Simulation summary

At the LDA level, Ca₂CdSnF₈ (P4mm, tetragonal) shows a mean electron effective mass of 0.78 m_e.
At the LDA level, Al4Te2SeS (Pm) (+1% biaxial strain in the (100) plane, other dimensions held) shows a mean electron effective mass of 0.62 m_e.
According to PBE, ScAlSb₂ (P3m1, trigonal) has a mean electron effective mass of 0.86 m_e.
At the PBE level, Ca₂ZrTiO₆ (Amm2, orthorhombic) (in the unit cell of Sr₂ZrTiO₆) shows a mean electron effective mass of 0.79 m_e.
At the PBE level, Ba3HfF10 (Pmmm) (remark: doubtful) shows a mean electron effective mass of 8.49 m_e.
At the PBE+D3 level, LiCaInF6 (P-31c) shows a mean electron effective mass of 0.68 m_e.
According to PBEsol, SiGe5N8 (Pm) (+2.4% biaxial strain in the (001) plane) has a mean electron effective mass of 0.26 m_e.
At the PBEsol level, InScO₃ (P6₃/mmc, hexagonal) shows a mean electron effective mass of 0.29 m_e.
At the PBE level, Cu₃In₂AlO₆ (C2/m, monoclinic) shows a mean electron effective mass of 0.52 m_e.
According to PBE, HfZrO4 (P-4m2) has a mean electron effective mass of 0.89 m_e.
According to r²SCAN, Pb₂Zn₂S₃Se (P3m1, trigonal) (in the unit cell of Cd₂Zn₂S₃Se) has a mean electron effective mass of 0.53 m_e.
According to MS2, InGa₃P₄ (R3m, rhombohedral) has a mean electron effective mass of 0.16 m_e.
At the PBE level, Sr₂Bi₂O₄BrCl (Amm2, orthorhombic) (ε_biax = -0.75% in the (001) plane) (remark: doubtful) shows a mean electron effective mass of 0.63 m_e.
According to r²SCAN, CdHgZn₃S₅ (R3m, rhombohedral) (ε_biax = -0.8% in the (0001) plane) has a mean electron effective mass of 0.16 m_e.
According to PBEsol, α-Sr₃P₂O₈ (R3̄m, rhombohedral) has a mean electron effective mass of 0.44 m_e.
At the WC level, wurtzite InP shows a mean electron effective mass of 0.04 m_e. Measurements on InP (P63mc) find an electron mass of 0.078 m_e (nanostructure, along c, magneto-photoluminescence up to 29 T).